With HISS, we obtain for tetragonal CoPt8 (I4/mmm, tetragonal) (remark: doubtful) a volume of 15 Å³/atom. Calculations on TaAg2In (F-43m) with DFT-r2SCAN yield a volume of 18 Å³/atom. With rev-vdW-DF2, we obtain for beta-HV2 (C2/m, monoclinic) a volume of 9 Å³/atom. Calculations on tetragonal Cu2LaZn2 (I4/mmm, tetragonal) with DFT-HSE06 yield a volume of 19 Å³/atom. In the lab, CGaMn3 (Pm-3m) shows a volume of 11.83 Å³/atom (diffraction). Calculations on cubic CGaMn3 (Pm-3m, cubic) with PET-OMat-S (machine-learned potential) yield a volume of 11 Å³/atom. With DFT-PBEsol, we obtain for monoclinic ordered In0.5Ga0.5As0.25P0.5Sb0.25 (P2, monoclinic) a volume of 25 Å³/atom. Calculations on rhombohedral AuNi4 (R-3m, rhombohedral) (at 2 GPa) with DFT-HSE06 (remark: doubtful: the cell isn't fully relaxed) yield a volume of 13 Å³/atom. As measured, Cu2S4SnZn (I-4) has a volume of 20.02 Å³/atom (293 K, diffraction). Calculations on orthorhombic Cu2S4SnZn (Pmn21, orthorhombic) with DFT-PBEsol yield a volume of 19 Å³/atom. Experiment gives AsCaNaO4 (Pnma) a volume of 14.32 Å³/atom (173 K, diffraction). Calculations on tetragonal AsCaNaO4 (I-4, tetragonal) with DFT-PBEsol yield a volume of 18 Å³/atom. With DFT (LDA), we obtain for tetragonal Au2RhSc (P4/mmm, tetragonal) (-3% uniaxial strain along [110]) a volume of 16 Å³/atom. Calculations on tetragonal CuHf4Zn (P4/mmm, tetragonal) with LAK yield a volume of 20 Å³/atom. Calculations on orthorhombic ordered Ga0.75Al0.25P0.25As0.75 (Amm2, orthorhombic) with PBEsol+D3(BJ) yield a volume of 22 Å³/atom. Calculations on cubic Be3Te4Zn (P-43m, cubic) with DFT-HSE06 yield a volume of 24 Å³/atom. Calculations on orthorhombic Si2Y2Zn (Immm, orthorhombic) with r2SCAN+D3(BJ)-ATM yield a volume of 20 Å³/atom. When unstrained HfO2 (P21/c) is measured, the volume is 11.53 Å³/atom (diffraction). Calculations on o-HfO2 (Pca21, orthorhombic) (+0.5% uniaxial strain along [100]) with DFT-PBEsol yield a volume of 11 Å³/atom. Calculations on Hg4SSe2Te (C2/m) with PET-OMAD-S (machine-learned potential) yield a volume of 23 Å³/atom. With SCAN, we obtain for KSbS2 (P-3m1) a volume of 26 Å³/atom. Calculations on PtPd2Ga (Fmmm) with PET-MAD-S 1.6 (machine-learned potential) yield a volume of 15 Å³/atom. With rigid-ion Morse (force field), we obtain for orthorhombic O4Sc2Sr (Ama2, orthorhombic) (+1% biaxial strain in the (010) plane) a volume of 18 Å³/atom. With DFT-r2SCAN, we obtain for W2MoSi6 (Fmmm) a volume of 13 Å³/atom. With DFT-PBEsol, we obtain for tetragonal B2GaN2P (I-4m2, tetragonal) (at 6 GPa) a volume of 9 Å³/atom. When unstrained O3SiSr (C2/c) is measured, the volume is 14.92 Å³/atom (293 K, diffraction). Calculations on cubic perovskite O3SiSr (-1.6% uniaxial strain along [110]) with PET-MAD-S 1.6 (machine-learned potential) yield a volume of 10 Å³/atom. Calculations on GaSb (Cmc21) with r2SCAN+D3(BJ)-ATM yield a volume of 28 Å³/atom. With MACE-MPA-0 (machine-learned potential), we obtain for tetragonal Ag4Hf3Sc (I4mm, tetragonal) a volume of 20 Å³/atom. With GFN1-xTB (tight binding), we obtain for tetragonal Pb3SnTe4 (P4/mmm, tetragonal) a volume of 29 Å³/atom. Calculations on CaLiSb (I4/mmm) with DFT-HSE06 yield a volume of 26 Å³/atom. Calculations on hexagonal HTeY (P-6m2, hexagonal) (-3.6% uniaxial strain along [0001]) with DFT-r2SCAN yield a volume of 19 Å³/atom. With optB86b-vdW, we obtain for cubic Mn3Pt (Pm-3m, cubic) a volume of 12 Å³/atom. With PET-OMat-S (machine-learned potential), we obtain for CaNi3ZnAl (P2/m) (-0.5% uniaxial strain along [100]) a volume of 15 Å³/atom. Calculations on rhombohedral ordered In0.4Ga0.6As0.4Sb0.6 (R3m, rhombohedral) with LC-ωPBE yield a volume of 27 Å³/atom. With PET-MAD-S 1.6+D3(BJ) (machine-learned potential), we obtain for monoclinic ordered Ba2AuAs0.5P0.5 (P2/m, monoclinic) a volume of 36 Å³/atom. With DFT-HSE06, we obtain for rhombohedral GeNi2Y (R-3m, rhombohedral) a volume of 16 Å³/atom.